Computed values

MoSnO4 (molybdenum tin oxide) (P2_13, cubic), -1.5% (001) biaxial strain
functional: r2SCAN
energy relative to the unstrained structure: 1.265 meV atom⁻¹
average in-plane stress (tensile positive): -0.840 GPa

Mo-Pt-Cu compound MoPt2Cu (P4/mmm, tetragonal)
functional: WC
V/N: 14.2 A^3/atom

Ag2TaAsO6 (P-1)
functional: SevenNet-l3i5 (machine-learned potential)
remark: without LO-TO splitting
highest optical phonon frequency at Γ: 865 cm⁻¹

YScSe2 (yttrium scandium selenide) (P4/mmm, tetragonal)
functional: r2SCAN
V/N: 22.3 A^3/atom

Ti-Mo-Ru compound Ti3MoRu4 (P4/mmm, tetragonal)
functional: PBEsol
computed band gap E_g: 0.00 eV

Ni3PdAg (C2/c)
functional: r2SCAN
density of states N(E) averaged over approximately E_F ± 0.4 eV: 0.905 states/eV per atom
spin polarization P close to the Fermi level: -67.81 %
highest Γ-point phonon frequency of the simulation cell: 263.0 cm⁻¹
highest spin moment of any atom: 0.840 μB
formation energy referenced to the Immm phases of Pd4Ag and Ni4Ag: 36.83 meV atom⁻¹

Nb-Ru-Rh-Pt compound NbRuRhPt (Pmmm, orthorhombic), at the lattice parameters of MoRuRhPt
functional: optB88-vdW
density of states N(E) averaged over approximately E_F ± 0.2 eV: 0.545 states/eV per atom
mean magnitude of the group velocity on the Fermi surface: 5.262 10⁵ m/s

TiBaP2O8 (P-3m1, trigonal)
functional: PBEsol
remark: doubtful
hole eff. mass (directional harmonic avg.): 2.835 m0

PbCd2MgSSe3 (Pm, monoclinic)
functional: BEEF-vdW
V/N: 30.6 A^3/atom

SrBaH3I (C2/m, monoclinic)
functional: PET-OMat-S (machine-learned potential)
lowest q = 0 optical phonon frequency ν_opt (minus sign if imaginary): 48.82 cm⁻¹

Mg4SnTe5 (magnesium tin telluride) (Immm, orthorhombic)
functional: PBEsol
V/N: 27.0 A^3/atom

Cu3Sn2S2 (copper tin sulfide) (R-3m, rhombohedral)
functional: r²SCAN+D3(BJ)
computed band gap E_g: 0.00 eV

magnesium orthogermanate (Fd-3m, cubic), biaxially strained by +2% in the (001) plane, cell otherwise fixed
functional: r2SCAN
remark: without LO-TO splitting
highest optical phonon frequency at Γ: 735 cm⁻¹
lab value: unstrained Mg2GeO4 (Fd-3m): highest zone-centre phonon 777 cm⁻¹ (powder, Raman)

In2LuAlS6 (R3)
functional: HSE06
computed band gap E_g: 2.51 eV

TiGaSi (titanium gallium silicide) (Cmcm, orthorhombic), +1.6% axial strain in the [010] direction
functional: PBEsol
remark: without LO-TO splitting
highest optical phonon frequency at Γ: 402 cm⁻¹

ordered In0.2Ga0.8As (I-4, tetragonal), at the lattice parameters of InGa4P5
functional: PBEsol+D3
computed direct gap E_g,dir: 1.119 eV
lab value: In0.2Ga0.8As (alloy, F-43m): band gap 1.13 eV (film, 300 K, direct; epitaxial single crystal on (100) GaAs, n = 1e17-1e18 cm-3, electroreflectance)

Si2GeC (C2/m)
functional: GFN1-xTB (tight binding)
V/N: 16.5 A^3/atom

Zr-Ta-Zn compound ZrTaZn (Imma, orthorhombic), at the lattice parameters of ZrTaAl
functional: LDA
density of states N(E) averaged over approximately E_F ± 0.2 eV: 1.026 states/eV per atom

Ta-W-Cr compound Ta4WCr (P4/mmm, tetragonal)
functional: SevenNet-l3i5 (machine-learned potential)
remark: without LO-TO splitting
highest optical phonon frequency at Γ: 241 cm⁻¹

Ca4LiB3N6 (Im-3m, cubic)
functional: r2SCAN
E_f: -1.34 eV atom⁻¹

body-centered tetragonal indium, +1% axial strain in the [001] direction
functional: PBEsol+D3(BJ)
remark: doubtful: the k-mesh, or the interpolation on it, may be too coarse
energy relative to the unstrained structure: 0.354 meV atom⁻¹
uniaxial stress σ (positive in tension): 0.263 GPa

LaRuBiO6 (lanthanum ruthenium bismuth oxide) (P312, trigonal)
functional: HSE06
magnetic moment per atom: 0.22 μB/atom

ZrMoGe4 (zirconium molybdenum germanide) (Cmmm, orthorhombic), at the lattice parameters of WMoGe4
functional: LAK
density of states N(E) averaged over approximately E_F ± 0.2 eV: 0.326 states/eV per atom

MgCd2HgS4 (magnesium cadmium mercury sulfide) (I-42m, tetragonal)
functional: rev-vdW-DF2
hole eff. mass (directional harmonic avg.): 0.387 m0

CaAg2Se2 (calcium silver selenide) (P-3m1, trigonal)
functional: r2SCAN
density ρ: 5.925 g/cm³
average nearest-neighbor distance ⟨d_NN⟩: 2.794 Å
unit-cell parameter a: 4.337 Å
c-axis length: 7.121 Å
mean Se-site bond distance (CN = 7): 2.850 Å

Li2RbPS4 (I-42m)
functional: r2SCAN
V/N: 22.6 A^3/atom

W4SiC3 (Fmm2)
functional: PBEsol
V/N: 11.5 A^3/atom

Hf3Al5B (hafnium aluminum boride) (R32, rhombohedral)
functional: HSE06
remark: doubtful: the cell and its end members may not have kept one structure
formation energy referenced to the P6/mmm phases of HfB2 and HfAl2: 262.0 meV atom⁻¹

W3Mo3Al2C4 (tungsten molybdenum aluminum carbide) (P-3m1, trigonal)
functional: PET-OMat-S (machine-learned potential)
bulk modulus K: 218 GPa

Sc2O (scandium oxide) (P-3m1, trigonal)
functional: HSE06
computed band gap E_g: 0.00 eV

ZnSi (R-3m)
functional: vdW-DF-cx
density of states N(E) averaged over approximately E_F ± 0.2 eV: 0.372 states/eV per atom

Y-Au-Mg compound YAu2Mg2 (I4/mmm, tetragonal), at the lattice parameters of YAu2Al2
functional: PBEsol
density of states N(E) averaged over approximately E_F ± 0.2 eV: 0.538 states/eV per atom
direction-averaged Drude plasma frequency: 6.182 eV
free-carrier plasma energy in the ab plane: 6.333 eV
ħω_p,c: 5.868 eV
orientation-averaged ρλ product: 9.443 10⁻¹⁶ Ω m²
ab-plane ρ × λ: 8.726 10⁻¹⁶ Ω m²